We ran MS2 on orthorhombic PbSiCSn in Pmm2 (remark: doubtful: it includes the strain energy of another functional's geometry) and found that its energy of formation is 0.5 eV/atom.
When monoclinic Al₃GaN₄ in Cm (-1.5% isotropic strain within the (001) plane) is calculated with PET-OMAD-S (machine-learned potential), the energy relative to the unstrained cell is 5.607 meV/atom and the mean in-plane stress, positive in tension is -5.736 GPa.
We ran PBEsol on Be12Ta in I4/mmm and found that its energy of formation is -0.1 eV/atom.
When tetragonal NbLi₄O₄ in I4/m (under 4 GPa pressure) is calculated with PBEsol, the change in volume is -4.490 %.
When Nb₂CGa MAX phase in P6₃/mmc is calculated with PBEsol, the energy of formation is -0.6 eV/atom.
When tetragonal GeHf₅N₈ in I-4 is calculated with r²SCAN (remark: doubtful: it includes the strain energy of another functional's geometry), the energy of formation is -1.4 eV/atom.
We ran r²SCAN on trigonal NiCoRuSi₆ in P3m1 (remark: doubtful: it includes the strain energy of another functional's geometry) and found that its energy of formation is -0.4 eV/atom.
As measured, unstrained LiC (Immm) has a volume of 11.99 Å³/atom (diffraction). When orthorhombic LiC in Immm (+1.2% isotropic strain within the (001) plane) is calculated with PBEsol, the volume is 12 Å³/atom.
We ran PBE on tetragonal LiNiLa₂Sb₄ in P-4m2 ((100) biaxial strain, ε∥ = +2%, ε⊥ = 0) and found that its density of states within about 0.2 eV of the Fermi level is 0.446 states/eV per atom, its energy relative to the unstrained cell is 8.485 meV/atom and its mean in-plane stress, positive in tension is 2.567 GPa.
When orthorhombic Ta₄Si₃Ge in Cmmm is calculated with LDA, the energy of formation is -0.2 eV/atom.
We ran PBEsol on orthorhombic Al₄GaSb₅ in Imm2 (uniaxial strain ∥ [010]: -1%) and found that its mean electron mass is 0.17 m_e.
Experimentally, Ga0.6In0.4P (alloy, F-43m) has a band gap of 1.85 eV (approximate, 30-35 nm film made by In ion implantation into GaP(111) and annealing). When rhombohedral Ga₃In₂P₅ in R3m (cell parameters taken from In₂Ga₃As₅) is calculated with LDA, the theoretical smallest direct gap is 0.218 eV.